{"compound": "(100)-oriented RuSrSi₃ surface", "space_group": "No. 107", "system": "8.4 Å film", "method": "r2SCAN+SOC", "E_vac − EF [eV]": 3.6}
{"compound": "Ti₄WNbSi₂C₈", "space_group": "No. 6", "method": "HSE06", "formation enthalpy [eV/atom]": -0.1}
{"compound": "CuInTe2", "space_group": "I-42d", "system": "Co substituting for Cu, 1 in 8", "method": "r²SCAN", "remark": "doubtful", "substitution energy E_sub [eV]": 0.9}
{"compound": "Sn₄TiS₅Se₅", "system": "neutral vacancy on the selenium sublattice (V_Se) (site 4 of 5) in a sheet, 30-atom cell", "method": "LDA", "CBM depth below vacuum [eV]": 5.8}
{"compound": "Ta5Nb3C8", "space_group": "P4/mmm", "system": "neutral C vacancy (site 4 of 4), 32-atom cell", "method": "r²SCAN", "DOS within ~0.4 eV of EF [states/eV per atom]": 0.347}
{"compound": "B20 GaPd", "method": "PET-OMat-S (machine-learned potential)", "volume per atom [Å³ per atom]": 15, "measured": "volume 14.68 Å³/atom (295 K, diffraction)"}
{"compound": "Al₃N₂As", "space_group": "No. 156", "system": "neutral vacancy on the nitrogen sublattice (V_N) (site 1 of 4), 48-atom cell, from the pure elements", "method": "LDA", "remark": "doubtful: it includes the strain energy of another functional's geometry", "defect formation energy [eV]": 3.7}
{"compound": "IrTa", "space_group": "No. 51", "system": "hafnium substituting for tantalum (Hf_Ta) (site 1 of 2), 1 in 12", "method": "MS-PBEl", "DOS within ~0.4 eV of EF [states/eV per atom]": 0.765}
{"compound": "Zn₂HgCd₃Te₆", "space_group": "No. 156", "method": "SCAN+rVV10", "remark": "doubtful: it includes the strain energy of another functional's geometry", "formation enthalpy [eV/atom]": -0.4}
{"compound": "GeSi₅C₅Sn", "space_group": "No. 6", "system": "bismuth substituting for tin (Bi_Sn), 1 in 4", "method": "HSE06", "remark": "doubtful: it includes the strain energy of another functional's geometry", "substitution energy E_sub [eV]": 2.7}
{"compound": "Ga₆Ni₄Ba", "space_group": "No. 187", "system": "neutral vacancy on the gallium sublattice (V_Ga) (12-fold site), 33-atom cell", "method": "PBEsol", "DOS within ~0.4 eV of EF [states/eV per atom]": 0.486}
{"compound": "Co₅Fe₃", "space_group": "No. 156", "method": "PBEsol", "unit-cell edge length a [Å]": 2.446, "lattice parameter c [Å]": 15.83, "calculated density [g/cm³]": 9.355, "average nearest-neighbor distance [Å]": 2.406, "shortest nearest-neighbor distance [Å]": 2.341}
{"compound": "(100)-oriented Zn₅Cu₄ surface", "space_group": "No. 139", "system": "7.9 Å film", "method": "r²SCAN", "remark": "doubtful", "DOS within ~0.2 eV of EF [states/eV per atom]": 0.243}
{"compound": "InRbCs₂I₄", "space_group": "No. 10", "system": "bromine substituting for iodine (Br_I) (next to 3 Cs, 1 In and 2 Rb), 1 in 16", "method": "MACE-MPA-0+D3(BJ) (machine-learned potential)", "substitution energy E_sub [eV]": -0.4}
{"compound": "(110)-oriented BeGeSb₂ surface", "space_group": "No. 122", "system": "4.1 Å film", "method": "r2SCAN+D3(BJ)", "calculated energy band gap [eV]": 0.6}
{"compound": "(11-20)-oriented MnSb₂O₆ surface", "space_group": "No. 162", "system": "10.4 Å film", "method": "HSE12s", "largest on-site spin moment [Bohr magnetons]": 4.523}
{"compound": "ordered NbAs₀.₃₇₅P₀.₆₂₅", "space_group": "No. 25", "method": "HSE06", "DOS within ~0.4 eV of EF [states/eV per atom]": 0.169}
{"compound": "WC-type HfS", "space_group": "P-6m2", "method": "mBEEF", "DOS within ~0.4 eV of EF [states/eV per atom]": 0.092}
{"compound": "SnHf₂S₅Se", "system": "nanosheet", "method": "LDA", "CBM depth below vacuum [eV]": 5.7}
{"compound": "tetragonal Zn₃P₂", "system": "vanadium substituting for zinc (site 3 of 3), 1 in 24", "method": "PBEsol", "remark": "doubtful: the moment doesn't fit the electron count, so bands are partly filled on this k-mesh", "M_tot per cell [Bohr magnetons]": 2.667, "largest on-site spin moment [Bohr magnetons]": 1.837}
{"compound": "Zn₂IrTa", "space_group": "No. 119", "system": "neutral vacancy on the zinc sublattice (V_Zn) (site 2 of 2), 32-atom cell", "method": "r²SCAN", "mean outward displacement of first-shell atoms from the defect site [Å]": -0.051, "maximum host-atom displacement Δr_max [Å]": 0.166}
{"compound": "(110)-oriented ordered Ta₀.₅Nb₀.₅W surface", "space_group": "No. 225", "system": "6.8 Å film", "method": "HISS", "DOS within ~0.2 eV of EF [states/eV per atom]": 0.728}
{"compound": "(100)-oriented NiMgO₃ surface", "space_group": "No. 62", "system": "7.7 Å film", "method": "SevenNet-0 (machine-learned potential)", "E_surf [J/m²]": 0.9}
{"compound": "HgTl", "space_group": "Pm-3m", "system": "(110) surface, 10.6 Å film", "method": "HSE06", "remark": "doubtful", "E_vac − EF [eV]": 3.7}